monoclinic strontium iron niobium oxide (Sr2FeNbO6) in C2/m, monoclinic, uniaxial [010] strain of +2.4%, laterally clamped
functional: HSE06 hybrid DFT
remark: not the ground state
magnetic moment per atom: 0.50 μB/atom

trigonal sodium chromium telluride (NaCrTe2) in P-3m1, trigonal
functional: HISS
magnetic moment per atom: 0.75 μB/atom
measured: saturation moment per atom 0.65 μB (single crystal, in a saturating field, 2 K, SQUID magnetometry)

orthorhombic HfZrO2Se2 in Pmm2, orthorhombic
functional: DFT (PBEsol)
lowest zone-center optical phonon frequency (negative if imaginary): 53.84 cm-1

orthorhombic intermetallic MnFePtNi in Imm2, orthorhombic
functional: optB88-vdW
electronic DOS in a window of about ±0.4 eV centered on the Fermi energy: 1.312 states/eV per atom
max. atomic spin moment ms: 2.661 μ_B

tetragonal strontium molybdenum oxide (SrMoO4) in I41/a, tetragonal, under an applied pressure of 16 GPa
functional: DD-RSH-CAM
computed Eg: 6.76 eV

Pb4GeSe3Te2 in R-3m, on the lattice of Pb4SnSe3Te2
functional: r2SCAN+rVV10
average electron effective mass: 0.17 m₀

trigonal hafnium manganese chromium oxide (HfMnCrO6) in P312, trigonal
functional: SCAN
remark: doubtful: it includes the strain energy of another functional's geometry
E_form: -2.71 eV per atom

tetragonal barium nickel palladium phosphide (BaNiPdP4) in I-4m2, tetragonal, uniaxial strain ∥ [100]: -1.5%
functional: MS0
electronic DOS in a window of about ±0.2 eV centered on the Fermi energy: 0.311 states/eV per atom

hexagonal calcium mercury germanide (CaHgGe) in P63/mmc, hexagonal
functional: MS1
R at 589 nm: 62.79 %
n(589 nm): 3.813
extinction coefficient at 589 nm: 4.222
n(193 nm): 1.092
extinction coefficient at 193 nm: 1.962

A15 Nb3Au, ε_biax = -1.2% in the (001) plane
functional: BEEF-vdW
atomic volume: 17.8 Å^3/atom
measured: unstrained Nb3Au (Pm-3n): volume 17.56 Å³/atom (diffraction)

rhombohedral ordered GaP0.8As0.2 in R-3m, rhombohedral
functional: r2SCAN+SOC
electronic DOS in a window of about ±0.2 eV centered on the Fermi energy: 0.457 states/eV per atom

monoclinic Pb3S2Br2 in C2/m, monoclinic
functional: MACE-MPA-0 (machine-learned potential)
lowest zone-center optical phonon frequency (negative if imaginary): 23.41 cm-1

monoclinic C8H6Se2 in P21/c, monoclinic
functional: HSE06+D3
minimum first-shell coordination distance d_min of Se: 1.850 angstrom
longest Se bond length in the first coordination shell: 1.875 angstrom

rhombohedral ordered Hg0.2Zn0.8Te in R3m, rhombohedral, uniaxial [0001] strain of +2%, laterally clamped
functional: HSE06 hybrid DFT
computed Eg: 1.15 eV

Ba3Au2Zn2P4 in P-3m1, at 6 GPa
functional: PET-OMat-S (machine-learned potential)
atomic volume: 22.9 Å^3/atom

monoclinic Sc2Bi2Sb2Te9 in Cm, monoclinic, under an applied pressure of 2 GPa
functional: r2SCAN+D3(BJ)
directional harmonic mean hole mass ⟨1/mh*⟩⁻¹: 0.188 m₀